DFT results

At the PBEsol+D3(BJ) level, AlAsGeSe in P3m1, No. 156 shows a softest optical mode frequency at q = 0 (negative if unstable) of 56.20 cm-1.

According to hybrid DFT (HSE06), AlMn$_{2}$AgO$_{4}$ in I-42m, No. 121 (remark: not the ground state) has a maximum local spin moment of 4.306 Bohr magnetons.

According to N12, V$_{2}$ZrTiSi$_{2}$ in I4mm, No. 107 has a heat of formation of -0.88 eV per atom.

At the DFT (PBEsol) level, Ga$_{2}$AuZnBa in Imm2, No. 44 (lattice parameters set to BaMgAuGa$_{2}$ values) shows an intrinsic resistivity at 300 K of 38.5 μΩ-cm.

At the BEEF-vdW level, VTa$_{2}$HfC$_{3}$ in R3m, No. 160 shows a heat of formation of -0.60 eV per atom.

According to AM05, CsMgAuSe2 in Cmme (on the lattice of CsMgAuTe2) has a computed direct gap E$_{g}$,dir of 2.110 eV.

At the TASK level, SrCdNBr in R-3m shows a conduction-band effective mass of 0.28 m_e.

At the DFT (PBEsol) level, CaMgO2 in Pmmn shows a softest optical mode frequency at q = 0 (negative if unstable) of 123.6 cm-1, a mean high-frequency relative permittivity of 3.671 and a mean long-wavelength refractive index of 1.916.

At the DFT (PBEsol) level, Au2CdSnSeTe3 in Cm (remark: without LO-TO splitting) shows a maximum zone-center phonon frequency (no LO-TO splitting) of 189 cm-1.

According to hybrid DFT (HSE06), AlPdZr in Imma, No. 74 has a computed E$_{gap}$ of 0.00 eV.

According to DFT (r2SCAN), Sr$_{6}$SiGeO$_{2}$ in Imm2, No. 44 has a mean atomic volume of 25.7 A^3/atom.

According to vdW-DF2, Al$_{3}$GaN$_{2}$P$_{2}$ in P3m1, No. 156 has a mean atomic volume of 16.4 A^3/atom.

At the r²SCAN+rVV10 level, Zn$_{4}$MgS$_{5}$ in I-4m2, No. 119 shows a mean atomic volume of 19.9 A^3/atom.

At the hybrid DFT (HSE06) level, Ti$_{2}$FeLiO$_{6}$ in R3, No. 146 (remark: not the ground state; without LO-TO splitting) shows a maximum zone-center phonon frequency (no LO-TO splitting) of 759 cm-1.

At the optB86b-vdW level, InScN$_{2}$ in R-3m, No. 166 (remark: without LO-TO splitting) shows a maximum zone-center phonon frequency (no LO-TO splitting) of 576 cm-1.

According to HSE06+D3(BJ), cadmium monoxide (CdO) in Pnma, No. 62 (lattice parameters set to HgO values) has a computed E$_{gap}$ of 0.97 eV. Experiment gives unstrained CdO (Fm-3m) a band gap of 0.8 eV.

At the SOGGA level, SnPd in P6$_{3}$/mmc, No. 194 shows an electronic DOS in a window of about ±0.2 eV centered on the Fermi energy of 0.453 states/eV per atom and a mean magnitude of the group velocity on the Fermi surface of 8.291 10⁵ m/s.

At the PET-OMAD-S (machine-learned potential) level, Ca$_{2}$CN$_{2}$Cl$_{2}$ in C2/m, No. 12 shows a Voigt–Reuss–Hill shear modulus of 24.48 GPa, a Hill-averaged Young's modulus of 63.62 GPa, a Poisson's ratio (Voigt–Reuss–Hill average) of 0.299, a polycrystalline longitudinal sound velocity of 5.792 km s⁻¹, a v$_{t}$ (polycrystal) of 3.099 km s⁻¹ and a Debye temperature (elastic) of 394.8 K.

At the DFT (PBEsol) level, YTeI in P4/nmm shows a hole effective mass (harmonic mean over directions) of 0.354 m_e, a Voigt–Reuss–Hill shear modulus of 8.48 GPa, a Hill-averaged Young's modulus of 24.14 GPa, an elastic stiffness constant C$_{11}$ of 63.03 GPa and an elastic stiffness constant C$_{12}$ of 54.40 GPa.

According to DFT (r2SCAN), AgMnInS3 in P1 has a heat of formation of -0.77 eV per atom.

At the rVV10 level, TaMn2S6 in C2/m shows a magnetic moment of 0.58 μB per atom.

According to PET-OMat-S (machine-learned potential), AuPtY$_{2}$ in P4/mmm, No. 123 has a heat of formation of -1.04 eV per atom.

At the r²SCAN+D3(BJ)-ATM level, HfBaAs$_{2}$O$_{8}$ in C2/m, No. 12 (remark: without LO-TO splitting) shows a maximum zone-center phonon frequency (no LO-TO splitting) of 961 cm-1.

At the PET-OMAD-S (machine-learned potential) level, Sn4PN7 in R3 shows a heat of formation of 0.30 eV per atom.

According to MACE-MPA-0 (machine-learned potential), hafnium(IV) oxide (HfO$_{2}$) in Pa-3, No. 205 has a softest optical mode frequency at q = 0 (negative if unstable) of -126.5 cm-1.

According to rVV10, GaTeH in P-1, No. 2 (remark: without LO-TO splitting) has a maximum zone-center phonon frequency (no LO-TO splitting) of 4246 cm-1.

According to DFT (PBEsol), TaMo$_{2}$TiSi$_{4}$ in Pmm2, No. 25 (uniaxial strain ε = +3% along [010]) has a mean atomic volume of 14.8 A^3/atom.

At the DFT (PBEsol) level, ScGdO$_{2}$ in R-3m, No. 166 (under 8 GPa) shows a softest optical mode frequency at q = 0 (negative if unstable) of 127.2 cm-1.

According to hybrid DFT (HSE06), Na$_{4}$SeS$_{3}$ in P3m1, No. 156 has a heat of formation of -0.92 eV per atom.

At the r²SCAN+rVV10 level, TiNbVW in F-43m shows a mean atomic volume of 15.8 A^3/atom.

At the DFT (PBEsol) level, InAlMo2O8 in P-3m1 (+0.5% biaxial strain in the (0001) plane) shows a mean atomic volume of 16.1 A^3/atom.

At the DFT (PBEsol) level, Sn$_{2}$GeSi$_{5}$ in P-42m, No. 111 shows a B$_{0}$ of 73 GPa.